Computed values

We ran rev-vdW-DF2 on trirutile nickel tantalate and found that its theoretical least direct gap is 1.37 eV.
When brucite magnesium dihydroxide is calculated with PBE0, the formation energy is -1.80 eV/atom. Experiment gives Mg(OH)2 (P-3m1) a formation enthalpy of -924.66 kJ/mol, or -1.9167 eV/atom (brucite, 298.15 K).
When CrCl3 [C2/m] is calculated with PBE+U, the lattice constant a is 6.108 Å, the lattice constant b is 10.578 Å, the lattice constant c is 6.978 Å and the cell angle β is 105.23 degrees. Measurements on it find a = 5.959, b = 10.321, c = 6.114 Å (monoclinic layered, 298 K, single crystal diffraction, on the paper's own axes).
When spinel zinc thiochromite [Fd-3m] is calculated with AM05, the lattice constant a is 9.861 Å. Experiment gives it a = 9.94 Å (H1_1 (spinel type), diffraction).
We ran r2SCANh on EuZnGeS4 [Fddd] and found that its theoretical least direct gap is 0.44 eV. When EuZnGeS4 (orthorhombic, Fdd2) is measured, the band gap is 2.26 eV (single crystal).
We ran HSEsol on olivine-type cadmium orthogermanate and found that its theoretical band gap is 2.80 eV. In experiments on Cd2GeO4 (Pnma), the band gap is 3.15 eV (indirect).
When Heusler Ni2HfGa is calculated with r2SCAN0, the formation energy is -0.51 eV/atom.
When MnGeO3 [Pbca] is calculated with HSE06+D3 (remark: D3 may have made this false), the theoretical band gap is 2.74 eV.